Compound & Space group & System & Theory & Remark & Result & expt. \\
\hline
cesium potassium sodium sulfide CsKNa$_{2}$S$_{2}$ & P4mm & - & PET-OMAD-S+D3(BJ) (machine-learned potential) & - & ΔH$_{f}$ -1.23 eV/atom & - \\
Y$_{3}$O$_{4}$I & P4/mmm & - & DFT (PBEsol) & without LO-TO splitting & maximum zone-center phonon frequency (no LO-TO splitting) 548 cm^-1 & - \\
CuBiTe & Pmn21 & - & BEEF-vdW & - & ΔH$_{f}$ 0.01 eV/atom & - \\
delta-AuSn & P6$_{3}$/mmc & [0001] axis strained uniaxially by +1% & HSE06 hybrid DFT & - & density of states within about 0.2 eV of the Fermi energy 0.329 states/eV per atom; average Fermi velocity 11.37 10⁵ m/s; E(ε) − E(0) 0.762 meV/atom; tension-positive uniaxial stress 1.243 GPa & - \\
potassium gold selenide KAuSe$_{2}$ & P4/mbm & - & r2SCAN meta-GGA & - & average volume per atom 27.9 A^3/atom & volume 27.16 Å³/atom (diffraction) \\
CoNi3Cu2 & P2/m & - & MS-B86bl & doubtful: it includes the strain energy of another functional's geometry & ΔH$_{f}$ 0.05 eV/atom & - \\
CsH2N & P21/m & - & evGW0@r2SCAN & - & theoretical band-gap energy 4.61 eV & - \\
Ti2CN & P-3m1 & - & SCAN & - & theoretical band-gap energy 0.00 eV & - \\
intermetallic Cd$_{4}$LaY & F$\bar{4}$3m & - & DFT (PBEsol) & without LO-TO splitting & maximum zone-center phonon frequency (no LO-TO splitting) 181 cm^-1 & - \\
intermetallic MoPt & Pmma & shear strain of +2.4% between the [010] and [001] directions & HISS & - & lowest zone-center optical phonon frequency (negative if imaginary) 103.3 cm^-1 & - \\
rubidium potassium bromide Rb$_{2}$KBr$_{3}$ & P$\bar{3}$m1 & - & DFT (PBEsol) & - & average volume per atom 38.4 A^3/atom & - \\
titanium oxide Ti$_{3}$O & R$\bar{3}$c & - & MACE-MPA-0 (machine-learned potential) & - & average volume per atom 13.6 A^3/atom & Ti3O (P-31c): volume 13.72 Å³/atom (diffraction) \\
Ca$_{4}$TeSeF$_{4}$ & Cmmm & (001)-plane biaxial strain: +2% & HSE06 hybrid DFT & - & theoretical band-gap energy 2.83 eV & - \\
alpha-GaN & - & shear strain of +2.25% between the [1$\bar{1}$00] and [11$\bar{2}$0] directions & DFT-LDA & - & E(ε) − E(0) 1.938 meV/atom; shear component of the stress tensor 2.474 GPa & - \\
barium aluminum gallium oxide Ba$_{6}$AlGaO$_{10}$ & I$\bar{4}$2m & - & AM05 & doubtful: it includes the strain energy of another functional's geometry & ΔH$_{f}$ -2.38 eV/atom & - \\
magnesium tungsten sulfide MgWS$_{4}$ & P2/c & (100)-plane biaxial strain: -3% & r2SCAN meta-GGA & - & E(ε) − E(0) 14.18 meV/atom; mean in-plane normal stress in the tension-positive convention -3.721 GPa & - \\